Simulation summary

At the r2SCAN+U level, Ni₃(AsO₄)₂ (110) (Cmce, #64) shows a surface energy γ of 1.2 J m⁻².
At the r²SCAN level, Bi₂MgTiO₆ (P2₁/c, #14) shows a bulk modulus of 160 GPa.
According to r²SCAN, V₂BC (111) (Cmcm, #63) has a surface energy γ of 2.3 J m⁻².
According to r2SCAN+U, Mn₂TiO₄ (Pnma, #62) has a volume per atom of 12 Å³/atom. Experiment gives Mn2TiO4 (Fd-3m) a volume of 11.67 Å³/atom (diffraction).
At the r2SCAN+rVV10 level, CdBeS₂ (Pna2₁, #33) shows a r2SCAN phonon thermal conductivity in the a direction at 300 K from Boltzmann transport theory of 7.41 W/mK, a κph(300 K) parallel to b from the Peierls–Boltzmann equation at the r²SCAN level of 8.62 W/mK, a lattice thermal conductivity along the c axis at 300 K (BTE, r2SCAN) of 7.52 W/mK, a κ-weighted median phonon MFP (r2SCAN, BTE, 300 K) of 214.4 nm, a direction-averaged phonon thermal conductivity of the isotopically pure crystal at 300 K from the Boltzmann transport equation with r2SCAN of 8.10 W/mK and a 4ph scattering rate Γ_4ph normalised by the total rate for heat-carrying modes at 300 K (BTE with r2SCAN force constants) of 9.3 %.
According to r²SCAN, ScPtCu₂ (I4/mmm, #139) has an intrinsic resistivity at 300 K of 10 μΩ·cm.
According to r²SCAN, 2H-BaNiO3 (P63/mmc) has a magnetic moment per atom of 0.0 μ_B/atom.
According to r2SCAN+rVV10, NaInS₂ (R-3m, #166) has a r2SCAN phonon thermal conductivity in the a direction at 300 K from Boltzmann transport theory of 3.79 W/mK, a κph(300 K) parallel to b from the Peierls–Boltzmann equation at the r²SCAN level of 3.79 W/mK, a lattice thermal conductivity along the c axis at 300 K (BTE, r2SCAN) of 2.14 W/mK, a κ-weighted median phonon MFP (r2SCAN, BTE, 300 K) of 12.2 nm, a direction-averaged phonon thermal conductivity of the isotopically pure crystal at 300 K from the Boltzmann transport equation with r2SCAN of 3.25 W/mK and a 4ph scattering rate Γ_4ph normalised by the total rate for heat-carrying modes at 300 K (BTE with r2SCAN force constants) of 9.1 %.